Computed values

Crystal; Space group; Case; Theory; Remark; Result; experiment
Na6OTe2; Fm-3m; -; r2SCAN+D3(BJ)-ATM; -; electron effective mass 0.21 electron masses; -
SbS2; C2/m; -; PET-OMat-S+D3(BJ) (machine-learned potential); -; volume 22 Å³ per atom; -
PdAuSb2; #164; -; SevenNet-l3i5 (machine-learned potential); -; "elastic constant C44 9.96 GPa; Poisson's ratio (Hill average) 0.433; longitudinal speed of sound in a polycrystal 3.270 km/s; transverse speed of sound in a polycrystal 1.124 km/s; elastic Debye temperature 134.3 K"; -
Fr2K2OI2; #139; -; optPBE-vdW; -; "hole mass (harmonic mean over directions) 1.914 m_e; elastic constant C11 25.28 GPa; elastic constant C12 12.56 GPa; elastic constant C13 4.13 GPa; elastic constant C33 23.70 GPa"; -
ordered Cd2PbSe1.5S0.5Te; #5; -; hybrid DFT (HSE06); -; formation energy -0.5 eV per atom; -
LaInOSe2; Aem2; -; r2SCAN+D3(BJ)-ATM; -; volume 23 Å³ per atom; -
TiMnRhSn; #216; -; r2SCAN+rVV10; -; theoretical band gap 0.2 eV; -
K2MgTe2; #72; -; DFT (r2SCAN); -; volume 38 Å³ per atom; -
ordered Na0.5Li1.5SrTe2; #8; -; DFT (PBEsol); doubtful; electron effective mass 0.59 electron masses; -
Cs2KCdF6; #12; -; N12; -; density of states within about 0.2 eV of the Fermi level 0.972 states/eV per atom; -
ordered CuGaS0.5Te1.5; #5; sheared by +5.4% between the [100] and [010] axes; PET-OMat-S+D3(BJ) (machine-learned potential); -; lowest optical phonon at the zone centre (negative if imaginary) 52.42 cm⁻¹; -
dimagnesium silicide; #129; -; DFT (r2SCAN); -; volume 20 Å³ per atom; Mg2Si (Fm-3m): volume = 21.22 Å³/atom (diffraction)